Computed values

Nb3Be2 in P4/mbm by linear response in PBEsol → electron-phonon coupling λ 0.71
cubic Br6Cs2Po in Fm-3m by the Bethe-Salpeter equation (on r2SCAN's bands) → binding energy of the lowest singlet exciton by the Bethe-Salpeter equation 0.751 eV, height of the first bright exciton above the lowest singlet 27 meV, total oscillator strength of the first bright exciton 0.61 per nm³, height of the lowest singlet exciton above the lowest triplet 611.4 meV
trigonal CuLi2Zn3 in P-3m1 by PBEsol, Reuss's bound at 300 K → Reuss bulk modulus at 300 K by PBEsol 61 GPa
monoclinic I2NbO in C2 by HSE06 → calculated band gap 1.7 eV; vs observed: I2NbO (C2): optical gap = 1.74 eV (nanostructure, 100 nm, optical absorption)